Simulation summary

[r²SCAN+rVV10] AgPb3 [No. 123]: shear modulus G = 13 GPa, Young's modulus E = 35 GPa
[r²SCAN] AlLi2Mg [No. 216]: electrical resistivity of a square nanowire 8 nm wide at 300 K (r2SCAN) = 21.3 μΩ·cm, phonon-limited mass resistivity at 300 K = 11.6 μΩ cm g/cm³
[r²SCAN+D4, with independent particles] MoW6 [No. 166]: film extinction coefficient at 365 nm = 2.98, index of refraction of the film at 365 nm = 3.40
[Boltzmann equation in PET-MAD, on a structure that the potential relaxed and DFT didn't] InAlSiO4 [R3c], temperature: 300: wave-like tunneling fraction of κL at 300 K from the Boltzmann transport equation with a machine learning potential = 24.14 %, fractional four-phonon scattering rate Γ4/Γ_tot of heat-carrying phonons at 300 K from the Boltzmann transport equation (BTE) using an ML interatomic potential = 13.2 %, Λ at κ_cum/κL = 0.5 (MLP-based phonon BTE, 300 K) = 25.0 nm, κL along a at 300 K (MLIP, BTE) = 1.86 W/(m·K), lattice contribution to the thermal conductivity along b at 300 K (Boltzmann transport, ML interatomic potential) = 1.86 W/(m·K), lattice thermal conductivity along [001] at 300 K obtained by solving the BTE with MLIP force constants = 1.98 W/(m·K)
[Meep, on r²SCAN with the gap of HSE06] CdZn2O3 [Cc]: polarization extinction ratio (PER) of the wire grid at 193 nm = 9.5 dB, wire-grid polarizer transmittance at 193 nm = 55 %
[r²SCAN] As3GaZn [No. 34]: D_calc = 5.15 g/cm3, formation energy with respect to competing phases = 63 meV/atom, energy of cohesion = 2.84 eV per atom
[r²SCAN] MgO3Ti [No. 167]: mean atomic volume = 10.2 A^3/atom; vs measured: MgO3Ti (R-3): volume = 10.25 Å³/atom (diffraction)
[r²SCAN] CMo2N3Ti2 [No. 194]: total magnetic moment per atom = 0.00 μB/atom